Simulation summary

formula; symmetry; system; expt.; functional; remark; theoretical energy gap [eV]
trigonal In3N2As; P3m1, no. 156; -; -; rev-vdW-DF2; -; 0.0
La2CoSi; R3m; -; -; DFT-HSE06; -; 0.0
tetragonal ordered SrSe0.5Te0.5; P4/mmm, no. 123; -; -; SG4; -; 1.7
GaAl2N2P; Cm; +2.4% biaxial strain in the (100) plane; -; B3LYP; -; 1.9
cubic Ba4Te3O; Pm-3m, no. 221; -; -; DFT-HSE06; -; 1.8
orthorhombic AsNO; I2_12_12_1, no. 24; on the lattice of PNO; -; vdW-DF2; -; 1.9
Ag3SO4F; P-43m; -3% uniaxial strain along [110], other dimensions held; -; DFT (LDA); -; 0.4
rhombohedral MgZn4S3Se2; R3m, no. 160; -; -; DFT-HSE06; -; 2.7
CaPd2SiAs; I4mm; -; -; DFT-PBEsol; -; 0.0
tetragonal Ti2NbSi2; P4/mbm, no. 127; -1.5% uniaxial strain along [110]; -; DFT-PBEsol; -; 0.0
orthorhombic K2Pt3Se4; Fmmm, no. 69; -; -; r2SCAN0; -; 2.6
rhombohedral MgGeO3; R32, no. 155; -; MgGeO3 (Pbca): optical gap 5.68 eV (polycrystal, 295 K, diffuse reflectance); HSEsol; -; 4.9
ZrS2Br2; C2/m; +2% biaxial strain in the (001) plane; -; PBE0-1/3; -; 3.7
orthorhombic SnGeMo2O8; Imm2, no. 44; -; -; DFT-HSE06; "not the ground state; doubtful"; 0.5
tetragonal TiWCu; P4/nmm, no. 129; +3.6% biaxial strain in the (110) plane, other dimensions held; -; DFT-HSE06; -; 0.0
tetragonal ordered Mg0.25Hg0.75S; I-42m, no. 121; -; -; DFT-HSE06; -; 1.4
tetragonal TiPdAl5; P4/mmm, no. 123; -; -; MS2; -; 0.0
trigonal BaVBiO6; P312, no. 149; -; -; PBEsol+U; -; 1.1
YSc2AlN4; R-3m; -; -; revM11; -; 6.8
Rb2CaBr2I2; I4/mmm; -; -; DFT-r2SCAN; -; 4.6
orthorhombic AgBF4; Cmcm, no. 63; on the lattice of NaBF4; -; DFT-HSE06; -; 5.4
In3GaSe2S2; R3m; at 6 GPa; -; r2SCAN+rVV10; -; 1.2
tetragonal Ca2ZnO2ClBr; I4mm, no. 107; on the lattice of Sr2ZnO2ClBr; -; DFT-HSE06; -; 3.2
trigonal Ca2MgTe3; P-3m1, no. 164; -; -; DFT-HSE06; -; 2.4
Zr3Nb3Ir2; Pmm2; -; -; OFR2; -; 0.0
tetragonal ordered LiCl0.5I0.5; I-42d, no. 122; -1.5% biaxial strain in the (001) plane; -; AM05; -; 4.6
CaPbF6; Fm-3m; at 4 GPa; -; BLYP; -; 3.6
tetragonal Sr2Mn2OTe2F2; I4/mmm, no. 139; -1.5% uniaxial strain along [110], other dimensions held; -; PBEsol+DMFT; -; 3.1
hexagonal LiAgF2; P6_3/mmc, no. 194; -; -; DFT-HSE06; -; 3.5
orthorhombic MgLuAlO4; Imma, no. 74; +2% uniaxial strain along [010]; -; DFT-HSE06; -; 4.9
tetragonal Sr4SnTe5; I4/mmm, no. 139; -1.5% uniaxial strain along [001]; -; DD-RSH-CAM; -; 1.2
tetragonal Hf3TaPd2; P4mm, no. 99; on the lattice of Hf3ZrPd2; -; mBEEF; -; 0.0